fluorite TbO2 (space group Fm-3m), 4f electrons in the valence | GGA-PBEsol | lattice parameter a: 5.246 Å [experiment: a = 5.22 Å (fluorite type)]
TaNi3 (space group P21/m) | vdW-DF3-opt2 | lattice parameter a: 4.513 Å | cell parameter along the b axis: 5.090 Å | lattice constant c: 8.591 Å | lattice parameter β: 100.80 degrees [experiment: a = 4.532, b = 5.125, c = 8.632 Å (quoted cell, on the paper's own axes)]
FeBaSi4O10 (space group P4/ncc, No. 130) | GGA-PBE | lattice parameter a: 7.581 Å | lattice constant c: 16.484 Å [experiment: a = 7.495, c = 16.05 Å (gillespite, X-ray diffraction)]
orthorhombic IrV | r2SCAN+D3 | lattice parameter a: 5.720 Å | cell parameter along the b axis: 6.694 Å | lattice constant c: 2.797 Å [experiment: a = 5.791, b = 6.756, c = 2.796 Å (diffraction, on the paper's own axes)]
MnSn2 (space group I4/mcm) | HSE06+D3 | lattice parameter a: 6.689 Å | lattice constant c: 5.536 Å [experiment: a = 6.66 Å (tI12)]
pyrite-type ZnS2 | HSE06+D3 | lattice parameter a: 5.876 Å [experiment: a = 5.954 Å (pyrite, synthesized under high pressure)]
TiCu3LiS4 (space group P-43m, No. 215) | vdW-DF-cx | lattice parameter a: 5.441 Å [experiment: a = 5.506 Å (single crystal, 293 K, single-crystal X-ray diffraction)]
rock-salt RbBr (space group Fm-3m, No. 225) | rev-vdW-DF2 | lattice parameter a: 6.872 Å [experiment: a = 6.85 Å]
C1b NiMnSb | rVV10 | lattice parameter a: 5.949 Å [experiment: a = 5.92 Å (C1_b half-Heusler)]
BaV2O6·H2O (space group P212121, No. 19) | r2SCANh | lattice parameter a: 7.375 Å | cell parameter along the b axis: 8.975 Å | lattice constant c: 9.796 Å
ε-CoSi | PBE+D3 | lattice parameter a: 4.381 Å [experiment: a = 4.438 Å (cubic chiral CoSi (B20))]
B2 AuEr | vdW-DF3-opt2 | lattice parameter a: 3.529 Å [experiment: a = 3.527 Å (diffraction)]
rock-salt SmTe (space group Fm-3m), 4f electrons in the valence | PBE0 | lattice parameter a: 6.645 Å [experiment: a = 6.594 Å (cubic)]
hexagonal GaInO3 | SCAN | lattice parameter a: 3.319 Å | lattice constant c: 12.031 Å [experiment: a = 3.31, c = 12.039 Å (diffraction)]
ordered In0.5Al0.5P (space group I-42d, No. 122) | PBE+D3 | lattice parameter a: 5.669 Å | lattice constant c: 11.287 Å
V2GeC (space group P63/mmc, No. 194) | revTPSS | lattice parameter a: 2.977 Å | lattice constant c: 12.090 Å [experiment: a = 3, c = 12.25 Å (MAX phase)]